Formula; Space group; System; Theory; Remark; Result; expt.
ordered Sn0.5Si0.5O2; Cmmm; -; AM05; -; V/N 10 Å3/atom; -
cadmium telluride (CdTe); P63/mmc; -; DFT-PBE; -; "DOS within ~0.2 eV of E_F 0.212 states/eV per atom; average v_F 4.737 10⁵ m/s"; -
Bi2AlTl; P4/mmm; -; DFT-PBEsol; doubtful; average v_F 6.115 10⁵ m/s; -
Ag3CuAu8; C222; -; MACE-MPA-0 (machine-learned potential); -; V/N 20 Å3/atom; -
ZnBeO2; P3m1; under uniaxial strain of -1.5% in the [1-100] direction; DFT-PBE; without LO-TO splitting; ω_max(Γ) 823 cm⁻¹; -
ScAlN2; P3m1; at 12 GPa; GW (G₀W₀@PBEsol); -; theoretical band gap E_g 4.5 eV; -
FeGaO3; R-3; under uniaxial strain of -3% in the [1-100] direction; DFT-PBEsol; doubtful; theoretical min. direct gap 0.725 eV; FeGaO3 (rhombohedral, R3c): band gap = 2.26 eV (film, nanostructure, UV-vis absorption)
ordered In0.25Ga0.5Al0.25Sb; Cm; -; PET-MAD-S 1.6 (machine-learned potential); -; "G_Hill 26.50 GPa; Young's modulus (Voigt–Reuss–Hill average) 66.94 GPa"; -
SnGa2Cd3O8; Cm; -; HSE06@PBE; -; theoretical band gap E_g 2.1 eV; -
TiSSe; P3m1; -; PBE+D3(BJ); -; V/N 19 Å3/atom; -
ordered Hf0.5Ti0.5O2; I-4m2; -; DFT-HSE06; -; theoretical band gap E_g 3.8 eV; Hf0.5Ti0.5O2 (orthorhombic, Pbcn): optical gap = 3.42 eV (film, annealed, indirect allowed transition, XPS Hf:Ti 0.38:0.62, optical absorption)
PdNiSi2; P21/m; -; MACE-MPA-0 (machine-learned potential); -; V/N 13 Å3/atom; -